Calculated properties

At the GGA-PBEsol level, CdZn4S5 (R3m) (+2.4% biaxial strain in the (0001) plane, other dimensions held) shows a nearest-neighbor distance averaged over all atoms of 2.361 angstrom, a shortest bond length from Cd to its first coordination sphere of 2.494 angstrom and a largest Cd–ligand distance in the first coordination shell of 2.540 angstrom.
At the GGA-PBE level, AgZnPt₂ (#123) (ε_biax = -3% in the (001) plane) shows an average in-plane stress (σ_xx + σ_yy)/2 (tensile > 0) of -5.855 GPa.
At the GGA-PBE level, Pd₂CaP₂ (#139) shows an electronic density of states near the Fermi level (within about 0.2 eV) of 0.379 states/eV per atom, a direction-averaged Drude plasma frequency of 4.931 eV, a Drude ħω_p (ab-plane component) of 4.330 eV, a Drude plasma frequency for light polarized along c of 5.955 eV, a directionally averaged resistivity–mean free path product of 13.39 10⁻¹⁶ Ω m² and an in-plane ρ_0 × λ (⊥ c) of 16.51 10⁻¹⁶ Ω m².
According to GGA-PBE, W2Mo2S3Se5 (P3m1) (+1.6% biaxial strain in the (0001) plane) has a calculated direct band gap of 0.850 eV.
At the rev-vdW-DF2 level, CdGeSb₂Te₅ (#156) (ε_biax = +2% in the (0001) plane) shows a mean atomic volume of 31 A^3/atom.
In experiments on unstrained SiO2 (quartz, P3121), the band gap is 9.0 eV (approximate). According to MS2, alpha-quartz SiO₂ (ε_biax = -1.5% in the (0001) plane) has a calculated band gap of 6.2 eV.
According to PW91, CrInO₃ (#33) (ε_biax = +0.8% in the (100) plane) has a total magnetic moment per atom of 0.6 Bohr magnetons per atom.
At the WC level, Ni2AlAs (Pmn21) shows a calculated band gap of 0.0 eV.
When KCl (Fm-3m) is measured, the band gap is 8.69 eV. At the GW (G0W0 from PBE) level, rock salt KCl shows a calculated direct band gap of 8.075 eV.
At the PBE+D3(BJ) level, MoReS2Te2 (P3m1) shows a mean atomic volume of 20 A^3/atom.
When Fe4N (P-43m) is measured, the volume is 10.89 Å³/atom (diffraction). At the GGA-PBEsol level, Fe₄N (#215) shows a mean atomic volume of 10 A^3/atom.
According to GGA-PBE, Ni₃Pd₂PtSi₃ (#6) (ε_biax = -2% in the (001) plane) has a largest Pd–ligand distance in the first coordination shell of 2.985 angstrom and a strain perpendicular to the (001) plane of 2.661 %.
According to GGA-PBEsol, ThFe4Al8 (I4/mmm) has an electronic density of states near the Fermi level (within about 0.4 eV) of 0.582 states/eV per atom, a spin polarization around the Fermi energy of -27.89 %, an isotropic shear modulus μ (Hill approximation) of 93.80 GPa, a Hill-averaged Young's modulus of 229.0 GPa, a C11 of 297.9 GPa and a C12 of 51.87 GPa.
According to r2SCAN+D3(BJ), ScHO₂ (#36) has a largest Sc–ligand distance in the first coordination shell of 2.154 angstrom.
According to PET-OMAD-S (machine-learned potential), ZnNa₆Ge₂ (#12) has an isotropic shear modulus μ (Hill approximation) of 8.97 GPa, a Hill-averaged Young's modulus of 23.28 GPa, a Poisson's ratio (Voigt–Reuss–Hill average) of 0.297, a longitudinal wave velocity of the polycrystalline aggregate of 3.459 km/s, a polycrystalline shear wave velocity of 1.859 km/s and an elastic-constant Debye temperature T_D of 212.0 K.
At the PET-OMat-S+D3(BJ) (machine-learned potential) level, beta-MgCl2 (P-3m1) shows a lowest zone-center optical phonon frequency (negative if imaginary) of 159.9 cm⁻¹.